DFT results

crystal	space group	system	lab value	functional	remark	atomic volume [Å3/atom]
monoclinic ordered Hf0.5Zr0.5Se2	Pc	-	-	MACE-MPA-0+D3(BJ) (machine-learned potential)	-	22.1
trigonal ordered Sc0.5Ga0.5N	P3m1	-	-	PET-MAD-S 1.6 (machine-learned potential)	-	12.9
InSc2Al3N6	Amm2	-	-	r2SCAN	-	10.2
rock salt sodium chloride	-	-	volume = 22.19 Å³/atom (diffraction)	SevenNet-l3i5 (machine-learned potential)	-	23.0
hcp titanium	-	-	volume = 17.64 Å³/atom (diffraction)	PBE+SOC	-	17.3
Ba2RuPbO6	P4/mmm	-	-	SevenNet-0 (machine-learned potential)	-	15.3
orthorhombic MgHg2STe2	Imm2	uniaxial [100] strain of +2%	-	MACE-MPA-0 (machine-learned potential)	-	32.9
orthorhombic ordered Hf0.75Zr0.25O2	Pmm2	under biaxial strain of +0.75% in the (100) plane	-	PBEsol	-	11.0
monoclinic intermetallic Co5Pd3	C2/m	uniaxial [010] strain of -4.5%	-	PET-OMat-S (machine-learned potential)	-	12.5
LaSi2TaO8	I-4m2	at 5 GPa	-	SevenNet-0+D3(BJ) (machine-learned potential)	-	11.6
LaYAl2O6	I-42m	+2.4% biaxial strain in the (001) plane	-	PET-OMat-S (machine-learned potential)	-	11.1
trigonal Sn2Ge5Si5	P3m1	-	-	r2SCAN	-	23.5
ZnAl2CGe	P3m1	-	-	PBE	doubtful	17.3
tetragonal Zr3GeO8	P-4m2	-	Zr3GeO8 (I-42m): volume = 10.91 Å³/atom (diffraction)	MACE-MPA-0+D3(BJ) (machine-learned potential)	-	11.2
SiGe7	Pmm2	-	-	PBEsol	-	22.6
orthorhombic GeSb2SeTe3	Imm2	-	-	PBEsol	-	30.1
orthorhombic Hf3P2Se2S	Amm2	under 4.5 GPa	-	PET-OMat-S (machine-learned potential)	-	19.6
tetragonal calcium disulfide	I4/mmm	-	-	MACE-MPA-0 (machine-learned potential)	-	25.2
Zn2SSe	R3m	-	-	optB88-vdW	-	22.2
rhombohedral ordered Cd0.75Zn0.25Se	R-3m	-	-	PBEsol	-	21.3
trigonal intermetallic Ni2CuSn	P3m1	under biaxial strain of -4.5% in the (0001) plane	unstrained Ni2CuSn (Fm-3m): volume = 13.05 Å³/atom (diffraction)	MACE-MPA-0 (machine-learned potential)	-	12.8
NbMo3Se8	Pmm2	-	-	PBE+D3(BJ)	-	20.0
tetragonal intermetallic LaIn2Sn	P4/mmm	-	-	PBE	-	27.7
monoclinic TiSrGeO5	P2_1/c	under biaxial strain of +2.4% in the (001) plane	unstrained TiSrGeO5 (P21/c): volume = 12.75 Å³/atom (diffraction)	MACE-MPA-0+D3(BJ) (machine-learned potential)	-	13.3
tetragonal SiZrN2	P4/mmm	-	-	PBEsol	-	11.1
FeCo7	Cmm2	+2% uniaxial strain along [010]	-	PBE	-	11.1
trigonal ordered W0.5Mo0.5Te2	P-3m1	-	-	rVV10	-	26.6
hcp niobium	-	-	Nb (Im-3m): volume = 17.98 Å³/atom (diffraction)	WC	-	18.0
NiCuAl	Cm	-2.4% uniaxial strain along [001]	-	EAM (force field)	doubtful: it relaxed to a cell whose proportions differ from the given one's by over 8%	13.1
rutile titanium dioxide	-	under 10 GPa	TiO2 (P42/mnm) at ambient pressure: volume = 10.41 Å³/atom (diffraction)	GFN1-xTB (tight binding)	-	8.7
cubic barium yttrium protactinium oxide (Ba2YPaO6)	Fm-3m	under 10 GPa	-	PET-MAD-S 1.6 (machine-learned potential)	-	15.9
B2 RhTi	Pm-3m	-	RhTi (P4/mmm): volume = 14.60 Å³/atom (diffraction)	SCAN	-	14.7